{"formula": "InLi3O3", "sg": "P-31m, no. 162", "xc": "r²SCAN+rVV10", "net spin moment [μB per atom]": 0.00}
{"formula": "strontium niobium oxynitride", "sg": "P4mm, no. 99", "xc": "r²SCAN", "crystallographic density D_x [g/cm³]": 5.36, "cohesion energy [eV/atom]": 6.27}
{"formula": "diyttrium trisulfate", "sg": "C222, no. 21", "xc": "HSE", "computed minimum direct energy gap [eV]": 7.21}
{"formula": "SnCdK2S4", "sg": "Pc, no. 7", "xc": "r²SCAN", "enthalpy of formation [eV/atom]": -1.02}
{"formula": "Ca2Sr", "sg": "I4/mmm, no. 139", "xc": "r²SCAN", "enthalpy of formation [eV/atom]": 0.02}
{"formula": "Al2Na2Sb2O7", "sg": "P-3m1, no. 164", "xc": "HSE", "enthalpy of formation [eV/atom]": -2.12}
{"formula": "LuBO3", "sg": "P63/mmc", "xc": "r²SCAN", "average volume per atom [Å^3/atom]": 14.2, "measured": "LuBO3 (R-3c): volume = 11.31 Å³/atom (diffraction)"}
{"formula": "Li2AuGa", "sg": "F-43m", "xc": "r²SCAN", "minimum ħω_p over polarizations [eV]": 7.85, "total solar absorptance of a smooth, flat surface [%]": 15, "plasmonic FOM (−Re ε/Im ε) at 633 nm": 4.24, "R at 633 nm [%]": 90, "daylight transmittance at a film thickness of 10 nm [%]": 55, "ΔR between polarizations at 633 nm [points]": 0}
{"formula": "CrLi2O3", "sg": "C2/m, no. 12", "xc": "r²SCAN+U", "enthalpy of formation [eV/atom]": -2.23}
{"formula": "LuSCl", "sg": "Pbcn, no. 60", "case": "temperature: 300", "xc": "Boltzmann equation in r²SCAN+rVV10", "isotropic average of the lattice thermal conductivity tensor at 300 K (Boltzmann transport, r2SCAN meta-GGA) [W m-1 K-1]": 4.71, "lowest principal lattice thermal conductivity at 300 K from the phonon Boltzmann equation with r2SCAN force constants [W m-1 K-1]": 0.36, "κ_lat anisotropy (most conductive over least conductive direction) at T = 300 K in r2SCAN with a dispersion correction": 19.1, "average frequency-normalised phonon broadening at 300 K from r2SCAN including dispersion interactions [%]": 2.0, "ratio of coherence conductivity κ_c to total lattice thermal conductivity κ_L at 300 K (BTE with the r2SCAN functional) [%]": 8}
{"formula": "Pb2In2Te3", "sg": "R-3m", "xc": "HSE", "computed bandgap energy [eV]": 0.00}
{"formula": "PdTeBr2", "sg": "P-1, no. 2", "xc": "HSE", "computed bandgap energy [eV]": 1.25}
{"formula": "MnSbTe2Br", "sg": "P3m1, no. 156", "xc": "HSE", "computed minimum direct energy gap [eV]": 1.40}
{"formula": "PdMg5", "sg": "P4/mmm, no. 123", "xc": "r²SCAN", "energy width of the hyperbolic regime [eV]": 0.00, "C* (CIE L*C*h)": 0.00, "lightness in CIE L*a*b* colour space": 94, "colour coordinate a*": 0.00, "b* component in CIE L*a*b* color space": 0.00, "minimum ħω_p over polarizations [eV]": 6.54}
{"formula": "boron trisulfide", "sg": "Cm, no. 8", "xc": "r²SCAN with independent particles and HSE06's gap, where absorption reaches 1 per μm", "remark": "by direct transitions alone, 0.13 eV above the indirect gap", "photon energy at which the absorption coefficient reaches 1 μm⁻¹ [eV]": 3.58}
{"formula": "CrSc6O12", "sg": "R-3, no. 148", "xc": "r²SCAN", "average volume per atom [Å^3/atom]": 10.9}
{"formula": "CuCsS2", "sg": "Cmcm, no. 63", "xc": "r²SCAN+rVV10", "average volume per atom [Å^3/atom]": 31.1}
{"formula": "Li2ZnSn", "sg": "F-43m", "xc": "r²SCAN+rVV10", "enthalpy of formation [eV/atom]": -0.36}
{"formula": "TlHS", "sg": "I4/m, no. 87", "xc": "HSE", "computed bandgap energy [eV]": 1.43}
{"formula": "SnAlK", "sg": "P-6m2, no. 187", "xc": "r²SCAN", "enthalpy of formation [eV/atom]": -0.19}
{"formula": "sodium orthophosphate", "sg": "Pmn21, no. 31", "case": "compare: structure", "xc": "RPBE", "GGA-RPBE energy gap [eV]": 3.93}
{"formula": "NiBaH3", "sg": "Pm-3m, no. 221", "xc": "r²SCAN", "average volume per atom [Å^3/atom]": 11.3}
{"formula": "In3PTe2", "sg": "R3m, no. 160", "xc": "r²SCAN", "smallest principal value of the conduction-band effective mass tensor [m0]": 0.13, "maximum directional electron effective mass [m0]": 0.19, "DOS effective mass of electrons m_de [m0]": 0.14, "CB to CB+1 separation ΔE at the CBM k-point [eV]": 0.65, "minimum CB to CB+1 separation ΔE_min around the CBM [eV]": 0.61, "smallest principal effective mass of holes [m0]": 0.17}
{"formula": "CaZnSe4C4N4", "sg": "P1, no. 1", "xc": "r²SCAN", "static dielectric constant": 5.4}